DFT results

Crystal	Space group	System	Theory	Remark	Result	observed
GaHg3Ba4	Pmm2, No. 25	-	r2SCAN meta-GGA	-	DOS within ~0.4 eV of EF 0.843 states/eV per atom	-
Ca2LiCdGa6	P-4m2	1 + 1 superlattice	r2SCAN meta-GGA	-	theoretical VBM–CBM gap 0.0 eV	-
InSb2Te4	-	free-standing 2D crystal, bilayer, one layer rotated by 180°, Te over deeper-lying Te	DFT-LDA	-	theoretical VBM–CBM gap 0.0 eV	-
CrVB2	Amm2, No. 38	m/n superlattice, m = 3, n = 3	r2SCAN meta-GGA	-	mean interatomic distance between vanadium and its 7 nearest neighbouring atoms 2.222 angstrom	-
Sn2AuCuU2	P-3m1, No. 164	m/n superlattice, m = 2, n = 2	r2SCAN meta-GGA	-	average volume per atom 21 Å3/atom	-
post-perovskite MgGeO3	Cmcm	-	DFT (PBEsol)	-	me* 0.28 m_e	-
Pb3SeSI2	Cm, No. 8	m/n superlattice, m = 1, n = 1	PET-MAD-S 1.6 (machine-learned potential)	-	average volume per atom 37 Å3/atom	-
Pt3PdCoNiSi6	Pm	-	OFR2	doubtful: it includes the strain energy of another functional's geometry	enthalpy of formation -0.5 eV atom⁻¹	-
NbSeTe	-	free-standing 2D crystal, bilayer, one layer rotated by 180°, Se directly above Nb	r²SCAN+D3(BJ)	-	theoretical VBM–CBM gap 0.0 eV	-
RhV2	C2/m, No. 12	-	PET-OMAD-S (machine-learned potential)	-	bulk modulus 216 GPa	-
1T-vanadium ditelluride	P-3m1, No. 164	-	BEEF-vdW	-	average volume per atom 27 Å3/atom	VTe2 (C2/m): volume 24.47 Å³/atom (diffraction)
CdHgTe2	P3m1	2 + 2 superlattice	r2SCAN meta-GGA	-	average volume per atom 35 Å3/atom	-
GaCu2RuSc4	R-3m, No. 166	-	SevenNet-0 (machine-learned potential)	-	average volume per atom 18 Å3/atom	-
Cu2SiGeAs2Te2	R3m, No. 160	m/n superlattice, m = 1, n = 1	PET-OMat-S (machine-learned potential)	-	bulk modulus 58 GPa	-
Au2Cr3V3	R32, No. 155	m/n superlattice, m = 1, n = 1	r2SCAN meta-GGA	-	DOS within ~0.4 eV of EF 0.965 states/eV per atom; spin polarization P close to the Fermi level 5.56 %; maximum site-projected spin moment 0.699 Bohr magnetons	-
RuNb5SiGe	P-4m2, No. 115	m/n superlattice, m = 2, n = 2	rev-vdW-DF2	doubtful: it includes the strain energy of another functional's geometry	enthalpy of formation -0.4 eV atom⁻¹	-
Al2InScSb4	P3m1, No. 156	m/n superlattice, m = 1, n = 1	DFT (PBEsol)	-	DOS within ~0.4 eV of EF 0.377 states/eV per atom	-
Mo3Cd	Pm-3n	-	PET-OMat-S (machine-learned potential)	-	enthalpy of formation 0.4 eV atom⁻¹	-
Na2SrSeS	P-3m1	2 + 2 superlattice	PET-OMat-S (machine-learned potential)	-	enthalpy of formation -1.5 eV atom⁻¹	-
Bi4Zn4SrBa	P4/mmm, No. 123	m/n superlattice, m = 1, n = 1	r2SCAN meta-GGA	-	density ρ 7.872 g/cm3; average nearest-neighbour interatomic distance 2.883 angstrom; a 5.059 angstrom; unit cell dimension c 10.90 angstrom; mean interatomic distance between barium and its 16 nearest neighbouring atoms 3.764 angstrom; mean interatomic distance between strontium and its 16 nearest neighbouring atoms 3.729 angstrom	-
Al2IrCoBe8	P-4m2, No. 115	m/n superlattice, m = 2, n = 2	PET-OMat-S (machine-learned potential)	-	average volume per atom 9 Å3/atom	-
CuZr2AsP	P3m1, No. 156	m/n superlattice, m = 2, n = 2	DFT (PBEsol)	-	enthalpy of formation -1.0 eV atom⁻¹	-
Sc4AuAg2Cd	R-3m	-	SevenNet-0 (machine-learned potential)	-	average volume per atom 21 Å3/atom	-
Al3CuRu2	Cmmm, No. 65	-	r2SCAN meta-GGA	-	DOS within ~0.4 eV of EF 0.289 states/eV per atom	-
Zr4C	Pm-3m, No. 221	-	r2SCAN meta-GGA	-	average volume per atom 20 Å3/atom	-
AlPtW	P4/nmm, No. 129	-	r2SCAN meta-GGA	-	enthalpy of formation -0.3 eV atom⁻¹	-
Ca4SrBa3Si4	Pm, No. 6	-	DFT (PBEsol)	-	enthalpy of formation -0.4 eV atom⁻¹	-
DyH3	P63/mmc	-	r2SCAN meta-GGA	-	average volume per atom 10 Å3/atom	-
CdCaO2	P4/nmm, No. 129	m/n superlattice, m = 4, n = 4	r2SCAN meta-GGA	-	density ρ 5.722 g/cm3; average nearest-neighbour interatomic distance 2.344 angstrom; a 3.367 angstrom; unit cell dimension c 18.89 angstrom; mean interatomic distance between cadmium and its 6 nearest neighbouring atoms 2.365 angstrom; mean interatomic distance between calcium and its 6 nearest neighbouring atoms 2.383 angstrom	-
Sn3In3Ni4	P2/m, No. 10	m/n superlattice, m = 1, n = 1	DFT (PBEsol)	-	enthalpy of formation -0.2 eV atom⁻¹	-
HgZnCd2S4	Pc, No. 7	m/n superlattice, m = 2, n = 2	PET-OMat-S (machine-learned potential)	-	average volume per atom 25 Å3/atom	-
CuInK2Cl6	Fm-3m, No. 225	-	r2SCAN meta-GGA	-	density ρ 3.088 g/cm3; average nearest-neighbour interatomic distance 2.698 angstrom; a 10.03 angstrom; mean interatomic distance between potassium and its 12 nearest neighbouring atoms 3.547 angstrom	-